{"compound": "Hf2As2S7", "space_group": "Pm", "method": "r2SCAN+rVV10", "volume [Å³/atom]": 24.2}
{"compound": "trigonal BaHgI", "space_group": "P-3m1", "system": "nonmagnetic calculation", "method": "vdW-DF-cx", "formation energy [eV/atom]": -1.09}
{"compound": "orthorhombic ScIrB4", "space_group": "Cmmm", "system": "interstitial H (H_i)", "method": "r²SCAN", "binding energy of one added H atom [eV]": -1.72, "volume that one added H atom takes up [Å³]": 3.9, "change of the cell's net moment with one H atom added [μB]": 0.00}
{"compound": "hexagonal copper(I) bromide (CuBr)", "space_group": "P63/mmc", "system": "(0001) face", "method": "r2SCAN+rVV10", "semilocal electron affinity [eV]": 4.62, "semilocal ionisation energy [eV]": 5.46}
{"compound": "orthorhombic RaPd3", "space_group": "Pnma", "method": "r²SCAN", "net magnetic moment [μB/atom]": 0.00}
{"compound": "tetragonal TbBe2Si2", "space_group": "I4/mmm", "method": "r²SCAN", "volume [Å³/atom]": 14.8}
{"compound": "monoclinic monocalcium aluminate (CaAl2O4)", "space_group": "P21/m", "method": "r²SCAN", "calculated least direct gap [eV]": 5.35}
{"compound": "β-uranium disilicide", "system": "(11-21) face", "method": "PBE", "surface energy [J/m2]": 1.49}
{"compound": "rhombohedral Na2MgSb4O12", "space_group": "R-3", "method": "r²SCAN", "mean surface energy of the equilibrium shape [J/m²]": 0.67, "share of the equilibrium shape on its main form of face [%]": 53, "flatness of the equilibrium shape": 3.62, "elongation of the equilibrium shape": 1, "sphericity of the equilibrium shape": 0.72, "formation energy of a 5 nm particle [eV per atom]": -1.747}
{"compound": "RaBaO2", "space_group": "Fd-3m", "method": "HSE06", "calculated least direct gap [eV]": 3.19}
{"compound": "rhombohedral RbLaO2", "space_group": "R-3m", "method": "r²SCAN", "density [g/cm³]": 5.38, "energy above competing phases [meV/atom]": -102}
{"compound": "antiperovskite Ca3SnO", "space_group": "Pm-3m", "method": "r²SCAN", "calculated band gap [eV]": 0.14}
{"compound": "orthorhombic Rb2BiCl4F", "space_group": "Cmcm", "method": "r2SCAN+rVV10", "formation energy [eV/atom]": -2.02}
{"compound": "Li2Po", "space_group": "Fm-3m", "system": "interstitial H", "method": "the study of a defect (r2SCAN, against HSE06's band edges)", "defect's formation energy in mid-gap, under the growth that favours it [eV]": 2.14, "formation energy of interstitial H⁺ at the valence-band top [eV]": 1.08}
{"compound": "rhombohedral K3Au3Sb2", "space_group": "R-3m", "method": "r2SCAN+rVV10", "calculated band gap [eV]": 1.12}
{"compound": "tetragonal TiTa2O7", "space_group": "I-4m2", "method": "HSE06", "calculated band gap [eV]": 3.18}
{"compound": "Si: the Si(001) surface with 1 B, 1 P, 1 Si and 1 H added, structure b29579", "method": "Our DFT code (PBEsol)", "energy from the start [eV]": 0.10}
{"compound": "rhombohedral Mg3Ga2S6", "space_group": "R3", "method": "r2SCAN+rVV10", "density [g/cm³]": 2.69, "energy above competing phases [meV/atom]": 73, "cohesive energy [eV/atom]": 3.96}
{"compound": "Ge:Ga ([Ga] = 10^19.8 cm⁻³) grown at 900 °C", "method": "VASP (PBEsol)", "log10 of the holes per cm³": 19.80, "log10 of the solubility per cm³": 20.96, "supersaturation [eV]": -0.813}
{"compound": "tetragonal BaY3In4", "space_group": "P4/mmm", "method": "PBE", "net magnetic moment [μB/atom]": 0.00}
{"compound": "SiMe(tBu)2(OMe), 400 °C", "method": "B3LYP-D3(BJ) saddle energies with OrbMol vibrations in transition-state theory", "log10 of the selectivity for oxide": 4.85}
{"compound": "rhombohedral Au2InGa2Sn", "space_group": "R3m", "system": "(01-12) face", "method": "r2SCAN+rVV10", "surface energy [J/m2]": 0.77}
{"compound": "tetragonal molybdenum monoarsenide (MoAs)", "space_group": "I41md", "method": "r²SCAN", "density [g/cm³]": 8.76, "energy above competing phases [meV/atom]": 75, "cohesive energy [eV/atom]": 4.48, "states at Fermi level [per eV per atom]": 0.67}
{"compound": "monoclinic ThSnF8", "space_group": "Pm", "method": "r2SCAN+rVV10", "net magnetic moment [μB/atom]": 0.00}
{"compound": "monoclinic potassium tetrahydridozincate (K2ZnH4)", "space_group": "P21/m", "method": "r2SCAN+rVV10", "formation energy [eV/atom]": -0.30}
{"compound": "tetragonal LuIr4B4", "space_group": "P42/n", "method": "r²SCAN", "volume [Å³/atom]": 11.8}
{"compound": "monoclinic niobium oxide diiodide (NbOI2)", "space_group": "C2", "system": "(100) face", "method": "r2SCAN+rVV10", "semilocal ionisation energy [eV]": 5.37, "semilocal electron affinity [eV]": 4.29}
{"compound": "monoclinic CsBaPtAu", "space_group": "P21/m", "method": "PBE", "formation energy [eV/atom]": -0.52}
{"compound": "tetragonal BaTh3Au2", "space_group": "P4/mmm", "method": "r²SCAN", "volume [Å³/atom]": 30.2}
{"compound": "10 µm of 3C-BN, doped to 1e16 cm⁻³", "method": "Quantum ESPRESSO (PBE)", "remark": "an upper limit", "log10 of the tunnelling current at breakdown [A/cm²]": -20}
{"compound": "Cu/Pd(100) grown at −2% strain, 430 K and 0.2 ML s⁻¹", "method": "VASP (PBE)", "terrace barrier [eV]": 0.631, "descent barrier [eV]": 0.490, "log10 of the islands per cm²": 12.28, "seed left bare at 1 ML [%]": 0.719, "atoms swapped into the seed [%]": 0.1}
{"compound": "rhombohedral calcium hexafluorotitanate (CaTiF6)", "space_group": "R-3", "method": "r²SCAN", "volume [Å³/atom]": 16.6, "experiment": "CaTiF6 (R-3m): volume = 16.99 Å³/atom (diffraction)"}